Ba₄Ta₂O₉ (P6₃/m, hexagonal), uniaxial [11̄00] strain of -2.4% / r2SCAN meta-GGA / lattice constant a: 6.000 Å / lattice constant c: 16.67 Å / density: 6.640 g/cm³ / mean distance to the nearest neighbour: 2.146 Å / shortest distance from Ta to its first shell of neighbours: 1.885 Å / longest distance from Ta to its first shell of neighbours: 1.891 Å [measured: unstrained Ba4Ta2O9 (P63/m): a = 6.189, c = 16.128 Å (diffraction)]
Zr5Zn2C3 (R-3m) / r2SCAN meta-GGA / lattice constant a: 3.325 Å / lattice constant c: 51.16 Å / density: 6.333 g/cm³ / mean distance to the nearest neighbour: 2.435 Å